Zr3Fe2Cu (space group Cmmm), -1% biaxial strain in the (001) plane by AM05 -> calculated band gap 0.00 eV
PbZnSe₂ (space group Pmmn) by DFT (LDA) -> min. optical phonon freq. at Γ (imag. as negative) 13.36 cm⁻¹
Pt₂Co₃In₃ (space group P6̄2m) by DFT-r2SCAN -> ΔHf -0.07 eV atom⁻¹
Eu2Pt6Si (space group C2/m) by HISS -> calculated band gap 0.00 eV
scandium disilicide (space group Cmcm), under +3% shear between [010] and [100] by HSEsol -> calculated band gap 0.00 eV
Ba₄Zr₃O₁₀ (space group I4/mmm), at 8 GPa by DFT-r2SCAN (remark: doubtful) -> hole effective mass (harmonic mean over directions) 1.574 m0
LaCoNb₂O₇Br (space group P4/mmm), (001) biaxial strain, ε = -1.5% by DFT-HSE06 -> magnetization M 0.25 Bohr magnetons per atom
Li₂Ta₂Se₃S (space group P3m1) by PET-OMAD-S (machine-learned potential) -> ΔHf -1.13 eV atom⁻¹
Ba₄BiTe₂I (space group I4/mmm) by M06-SX -> calculated band gap 1.09 eV
hydrogen chloride (space group Pnma), at 1.5 GPa by rev-vdW-DF2 -> mean atomic volume 15.9 Å^3/atom; vs observed: HCl (Cmc21) at ambient pressure: volume = 19.77 Å³/atom (diffraction)
W2Ru5 (space group R-3m) by vdW-DF2 -> average DOS within approximately ±0.2 eV of the Fermi level 1.151 states/eV per atom
TaV₃B₄ (space group P1̄) by SevenNet-l3i5 (machine-learned potential) -> speed of sound (shear waves, polycrystal) 4.362 km/s, Debye temperature derived from elastic moduli 675.6 K
ScPd₈ (space group I4/mmm) by SevenNet-0 (machine-learned potential) -> mean atomic volume 15.7 Å^3/atom
strontium nitride hydride (space group Fd3̄m), lattice parameters set to Sr₂NF values by DFT-r2SCAN -> me* 0.70 m0
Fe₂Sn (space group P3̄m1) by DFT-r2SCAN (remark: doubtful) -> mean atomic volume 14.6 Å^3/atom; vs observed: Fe2Sn (P63/mmc): volume = 13.45 Å³/atom (diffraction)
TaZr2Ru4Ge2Si2 (space group Immm) by DFT-r2SCAN -> mass density 9.338 g cm⁻³, average distance from each atom to its closest neighbor 2.519 Å, lattice parameter a 3.846 Å, lattice parameter b 6.751 Å, c-axis lattice parameter 13.27 Å, mean distance between the tantalum site and the 6 closest atoms 2.766 Å